Calculated properties

## monoclinic Ag₂AlZn₂ (#15)
DFT (r2SCAN) results
shear modulus: 43 GPa
Young modulus: 113 GPa

## monoclinic ordered CuGa₀.₂₅Al₀.₇₅S₂O₈ (#12), (201̄) slab
DFT (r2SCAN) results
surface energy: 0.35 J/m^2

## rhombohedral BeS₂Zn (#160)
r2SCAN+U, scaled to measurement results
Mn²⁺ emission energy (r2SCAN+U): 2.02 eV

## orthorhombic Ge₂Hf (#63), (021) slab
DFT (r2SCAN) results
adsorption energy of intact H₂O (r²SCAN): -0.65 eV

## orthorhombic Nb₂O₇Sr₂ (#36)
DFT (r2SCAN) results
incompressibility: 110 GPa

## Rh7Ga (Fm-3m)
DFT (r2SCAN) results
shear modulus: 133 GPa
Young modulus: 342 GPa

## 2H-WSe2 (P63/mmc)
G0W0 with spin-orbit coupling results
calculated energy band gap: 1.39 eV
experiment: band gap 1.25 eV (an indirect gap, at an unstated temperature)

## monoclinic Ag₂GeS₂Se (#9)
r2SCAN+rVV10 results
formation energy from the elements: -0.25 eV per atom

## orthorhombic SeSi₂ (#59)
hybrid DFT (HSE06) results
calculated energy band gap: 0.24 eV

## orthorhombic Cu₂K₂SnTe₄ (#72), (123) slab
r2SCAN+rVV10 results
surface energy: 0.31 J/m^2

## Mn2Pd3 (I4/mmm), (105) surface
RPBE results
ΔE_CO* (RPBE): -0.91 eV
ΔE_COOH* (RPBE): -0.37 eV
ΔE_CO* − ΔE_COOH* calculated with RPBE: -0.54 eV

## rock salt OSr (#225)
DD-RSH-CAM with spin-orbit coupling results
calculated energy band gap: 6.36 eV
experiment: band gap 5.8 eV